DFT results

BaO (barium oxide) (space group I-43d, cubic)
functional: r2SCAN
formation energy: -2.56 eV per atom
measured: BaO (Fm-3m): formation enthalpy -548 kJ/mol (quoted experimental value)

ZrTaOs (space group Imma)
functional: r2SCAN
volume: 18.4 Å³ per atom

AlB2P3 (space group Imm2, orthorhombic)
functional: r2SCAN
volume: 14.3 Å³ per atom

Cu2SiO6Se (space group P2_1/c, monoclinic)
functional: r2SCAN+rVV10
net magnetic moment: 0.00 μB per atom

FeTi7C6N2 (space group Fm-3m, cubic)
functional: r2SCAN
calculated band gap: 0.00 eV

lithium iron oxide (Li2Fe3O5) (space group C2/m, monoclinic)
functional: r2SCAN+U
density: 4.73 g/cm³
energy above competing phases: 22 meV/atom

GaCdAsO (space group P6_3, hexagonal)
functional: r2SCAN+rVV10
formation energy: -0.90 eV per atom

V2Fe4SnGe (space group P4/mmm)
functional: r2SCAN
largest atomic moment: 2.03 μB
magnetisation: 0.00 T
size of the spin polarisation at Fermi level: 0.00 %

Mn3RhH (space group Ama2)
functional: r2SCAN
bulk modulus: 115 GPa

CaZnSn2 (space group R-3m)
functional: r2SCAN
volume: 26.9 Å³ per atom

MgSc2GaZrN5 (space group P3m1)
functional: r2SCAN
net magnetic moment: 0.00 μB per atom

copper oxide (Cu3O4) (space group Pm-3n, cubic)
functional: r2SCAN
net magnetic moment: 0.00 μB per atom

strontium titanium vanadium nitride (Sr3Ti2VN6) (space group P4/nmm, tetragonal)
functional: r2SCAN
net magnetic moment: 0.00 μB per atom

YRhGe (space group Pnma)
functional: r2SCAN+rVV10
net magnetic moment: 0.00 μB per atom

Be2GeON2 (space group Pmc21)
functional: r2SCAN
calculated least direct gap: 4.39 eV

cobalt palladium oxide (Co3Pd2O7) (space group P3, trigonal)
functional: r2SCAN
net magnetic moment: 0.09 μB per atom